{"compound": "AlAsIn₅P₇", "space_group": "R3m", "method": "r2SCAN", "atomic volume [Å^3/atom]": 24.5}
{"compound": "La₃N₃P₂Pt₂", "space_group": "I4/mmm", "method": "MACE-MPA-0 (machine-learned potential)", "atomic volume [Å^3/atom]": 16.9}
{"compound": "Lu2S2Te", "space_group": "P-3m1", "method": "PBEsol", "atomic volume [Å^3/atom]": 24.4}
{"compound": "PtRhV₄", "space_group": "F4̄3m", "system": "+1.2% biaxial strain in the (001) plane", "method": "PBEsol", "atomic volume [Å^3/atom]": 13.3}
{"compound": "AlIn₄N₅", "space_group": "Cm", "method": "GFN1-xTB (tight binding)", "atomic volume [Å^3/atom]": 16.2}
{"compound": "C8H14O4", "space_group": "P1", "system": "+1% biaxial strain in the (010) plane", "method": "rVV10", "atomic volume [Å^3/atom]": 8.1, "measured": "unstrained C8H14O4 (P1): volume = 8.53 Å³/atom (296 K, diffraction)"}
{"compound": "B₆La", "space_group": "Pm3̄m", "method": "MS0", "atomic volume [Å^3/atom]": 10.1, "measured": "volume = 10.26 Å³/atom (diffraction)"}
{"compound": "AgLi₂NaRb₄Te₄", "space_group": "I4̄2m", "method": "HSE06", "atomic volume [Å^3/atom]": 34.1}